GaGeTe (R-3m) / r²SCAN (remark: without LO-TO splitting) / highest zone-center phonon 294 cm-1 [measured: highest zone-centre phonon 296 cm⁻¹ (alpha, trigonal layered, 300 K, Raman scattering)]
orthorhombic Sc3O4Cl (Cmcm) / r²SCAN (remark: without LO-TO splitting) / highest zone-center phonon 660 cm-1
rhombohedral AuLaO2 (R-3m) / HSE06 (remark: without LO-TO splitting) / highest zone-center phonon 640 cm-1
rhombohedral Ba2MgB2O6 (R-3m) / r²SCAN (remark: without LO-TO splitting) / highest zone-center phonon 1231 cm-1
monoclinic VNbO5 (Cc) / r²SCAN (remark: without LO-TO splitting) / highest zone-center phonon 1012 cm-1
Ba2Mo3O10 (C2/m) / r²SCAN+U (remark: without LO-TO splitting) / highest zone-center phonon 874 cm-1
corundum-type Ta2Mg4O9 / r²SCAN (remark: without LO-TO splitting) / highest zone-center phonon 818 cm-1 [measured: highest zone-centre phonon 823 cm⁻¹ (powder, 84 K, Raman scattering)]
monoclinic AlInTe3 (Cc) / r²SCAN (remark: without LO-TO splitting) / highest zone-center phonon 345 cm-1
scheelite-type Mo2CeNaO8 (I-4) / r²SCAN+U (remark: without LO-TO splitting) / highest zone-center phonon 891 cm-1
triclinic MoVFeO7 (P-1) / r²SCAN+U+rVV10 (remark: without LO-TO splitting) / highest zone-center phonon 998 cm-1 [measured: highest zone-centre phonon 979 cm⁻¹ (powder, FT-Raman spectroscopy)]
triclinic V2CuO6 (P-1) / r²SCAN+U (remark: without LO-TO splitting) / highest zone-center phonon 958 cm-1
rocksaline MoMgN2 / r²SCAN (remark: without LO-TO splitting) / highest zone-center phonon 794 cm-1